First-principles data

We ran DFT-LDA on calcite-type iron borate and found that its calculated widest DOS gap near the Fermi level E_F is 0.802 eV and its calculated energy of the lowest unoccupied state relative to the highest occupied state is 0.802 eV.
When ordered Mo0.5W0.5Se2 (P-6m2) is calculated with HSE06@PBE (remark: doubtful: the step to a band edge, which was taken from another method's bands, may not hold here), the calculated widest DOS gap near the Fermi level E_F is 1.244 eV and the calculated energy of the lowest unoccupied state relative to the highest occupied state is 1.244 eV. Experimentally, Mo0.5W0.5Se2 (monolayer, P63/mmc) has an optical gap of 1.57 eV (monolayer, 300 K, photoluminescence).
We ran HSE06 hybrid DFT on Tl2As2SnS6 (P-3) and found that its calculated widest DOS gap near the Fermi level E_F is 1.855 eV and its calculated energy of the lowest unoccupied state relative to the highest occupied state is 1.855 eV. When Tl2As2SnS6 (P-3) is measured, the optical gap is 1.68 eV (at an unstated temperature, by diffuse reflectance).
When Al substituting for Mg (site 1 of 3) in Mg6SnZnO8 (C2/m) (16.7% Al) is calculated with DFT (PBEsol), the calculated widest DOS gap near the Fermi level E_F is 1.306 eV and the calculated energy of the lowest unoccupied state relative to the highest occupied state is 0.000 eV.
We ran PBE0@PBE on ordered Hf0.75Zr0.25O2 (Pmm2) and found that its calculated widest DOS gap near the Fermi level E_F is 7.086 eV and its calculated energy of the lowest unoccupied state relative to the highest occupied state is 7.086 eV.
We ran DFT (PBEsol) on a neutral O interstitial in aluminum niobate (AlNbO4) (Pbcn) (supercell of 48 atoms) and found that its calculated widest DOS gap near the Fermi level E_F is 2.595 eV and its calculated energy of the lowest unoccupied state relative to the highest occupied state is 2.595 eV.
When Ce replacing In (5-fold site) in indium oxide (In2O3) (R3m) (site fraction 1/14) is calculated with r2SCAN+rVV10, the calculated widest DOS gap near the Fermi level E_F is 1.309 eV and the calculated energy of the lowest unoccupied state relative to the highest occupied state is 0.000 eV. As measured, undoped In2O3 (cubic, Ia-3) has a band gap of 2.8 eV.
When TaMo2ReS8 (Imm2) is calculated with PBE+D3(BJ), the calculated widest DOS gap near the Fermi level E_F is 0.635 eV and the calculated energy of the lowest unoccupied state relative to the highest occupied state is 0.635 eV.